Computed values

1. WO2F2 (Pmc21), -1% biaxial strain in the (100) plane: rev-vdW-DF2 (remark: doubtful) longest distance from W to its first shell of neighbours 2.075 Å, strain normal to the (100) plane 0.381 %
2. ordered RuGe$_{0.5}$Si$_{0.5}$ (Pmn2$_1$), biaxially strained by -1% in the (001) plane: DFT (PBEsol) density of states within about 0.2 eV of the Fermi level 0.710 states/eV per atom, energy relative to the unstrained cell 3.303 meV/atom, mean in-plane stress, positive in tension -3.659 GPa
3. TiSiC2 (P63mc): DFT (r2SCAN) (remark: doubtful) hole mass (harmonic mean over directions) 1.553 m_e
4. TaNbC2 (R-3m): DFT (r2SCAN) density of states within about 0.2 eV of the Fermi level 0.326 states/eV per atom, mean Fermi velocity 7.681 10⁵ m/s
5. NbTaK$_2$O$_6$ (P4/mmm): DFT (PBEsol) (remark: doubtful) hole mass (harmonic mean over directions) 1.455 m_e
6. B2 HgCa: DFT (PBE) formation energy -0.56 eV per atom; vs experiment: formation enthalpy = -114 kJ/mol, or -0.589 eV/atom (298 K, Knudsen effusion mass spectrometry)
7. rhombohedral barium titanium oxide, under uniaxial strain of -3% in the [0001] direction: rigid-ion Morse (force field) (remark: doubtful) volume 12.6 Å³ per atom; vs experiment: unstrained BaTiO3 (R3m): volume = 12.85 Å³/atom (diffraction)
8. HgSnSiO (R3m): r²SCAN+D3(BJ) density of states within about 0.2 eV of the Fermi level 0.121 states/eV per atom
9. BaCdPF (P4/nmm): DFT (PBE) hole mass (harmonic mean over directions) 0.466 m_e
10. PtRu (P$\bar{6}$m2), external pressure of 4 GPa: DFT (r2SCAN) calculated band gap 0.00 eV
11. chalcopyrite magnesium silicon nitride, under uniaxial strain of -0.8% in the [001] direction: hybrid DFT (HSE06) calculated band gap 4.74 eV; vs experiment: unstrained MgSiN2 (Pna21): band gap = 5.6 eV (X-ray emission and absorption)
12. SiGeO4 (P21), +3% biaxial strain in the (001) plane, other dimensions held: hybrid DFT (HSE06) calculated smallest direct gap 6.122 eV
13. InGaBN$_3$ (P3m1): PET-MAD-S 1.6 (machine-learned potential) volume 10.9 Å³ per atom
14. Zr$_3$Hf$_3$C$_2$N$_2$ (Pm): DFT (LDA) lattice constant a 5.617 Å, lattice constant b 3.233 Å, lattice constant c 7.991 Å, density 10.17 g/cm³, mean distance to the nearest neighbour 2.230 Å, β of the conventional cell 104.2 °
15. beta-titanium: DFT (LDA) density 5.030 g/cm³, mean distance to the nearest neighbour 2.738 Å, lattice constant a 3.162 Å, mean distance from the Ti site to its 8 nearest neighbours 2.738 Å; vs experiment: density = 4.35 g/cm³ (β, bcc, high-temperature phase), a = 3.307 Å (β)
16. ordered CdTe$_{0.5}$Se$_{0.5}$ (Cm), under uniaxial strain of -1.5% in the [010] direction: DFT (r2SCAN) longest distance from Cd to its first shell of neighbours 2.830 Å, mean transverse strain 0.523 %
17. alpha-trilithium nitride: DFT (LDA) hole mass (harmonic mean over directions) 1.335 m_e
18. ordered Sn$_{0.1}$Si$_{0.9}$ (R3m): PET-OMAD-S (machine-learned potential) formation energy 0.06 eV per atom
19. calcium iridate (Cmcm), +1% biaxial strain parallel to (001), zero out-of-plane strain: RPBE density of states within about 0.2 eV of the Fermi level 0.595 states/eV per atom, spin polarisation near the Fermi level -9.32 %, largest spin moment on one atom 0.309 μB
20. ordered Mg$_{0.75}$Zn$_{0.25}$O (P4/mmm): DFT (PBEsol) energy relative to the R-3m structure -2.13 meV/atom
21. Sn$_2$AgAuLi$_2$ (P$\bar{6}$m2), biaxially strained by +2% in the (0001) plane: DFT (LDA) calculated band gap 0.00 eV
22. NbZr$_2$N$_3$ (P$\bar{6}$): DFT (r2SCAN) density 7.020 g/cm³, mean distance to the nearest neighbour 2.189 Å, lattice constant a 5.370 Å, lattice constant c 3.006 Å, mean distance from the Zr site to its first shell of neighbours 2.226 Å
23. ordered AgCl$_{0.5}$Br$_{0.5}$ (R$\bar{3}$m), biaxially strained by -3% in the (0001) plane: PBE0@PBE calculated band gap 2.82 eV
24. Mg$_2$AsI (R3m): HSE06@PBE calculated band gap 1.52 eV
25. indium(II) telluride (P6$_3$/mmc), biaxially strained by -3.6% in the (0001) plane: PBEsol+D3(BJ) lowest optical phonon at the zone centre (negative if imaginary) 19.96 cm⁻¹
26. GeSi5C6 (P3m1), +1.5% uniaxial strain along [11-20]: HSE06@PBE calculated band gap 2.43 eV
27. RuCrB (Pmma): DFT (PBE) lattice constant a 10.53 Å, lattice constant b 2.877 Å, lattice constant c 6.207 Å
28. K3Na2Cl5 (Immm): DFT (PBE) calculated smallest direct gap 4.963 eV
29. titanium(III) nitride, biaxially strained by +1.5% in the (001) plane: DFT (PBEsol) density 5.400 g/cm³, mean distance to the nearest neighbour 2.089 Å, shortest distance from Ti to its first shell of neighbours 2.089 Å, longest distance from Ti to its first shell of neighbours 2.134 Å, strain normal to the (001) plane -0.612 %; vs experiment: unstrained TiN (cubic, Fm-3m): density = 5.44 g/cm³ (theoretical (X-ray) density)
30. LaH$_2$F (P6/mmm): DFT (PBEsol) shear modulus (Hill average) 22.48 GPa, Young's modulus (Hill average) 59.94 GPa, elastic constant C11 108.4 GPa, elastic constant C12 32.08 GPa, elastic constant C13 9.13 GPa
31. FeCoMn2 (Fm-3m): revPBE volume 11.7 Å³ per atom
32. ordered InGa₀.₅Al₀.₅O₃ (P6̄m2): DFT (r2SCAN) (remark: without LO-TO splitting) highest zone-center phonon 739 cm⁻¹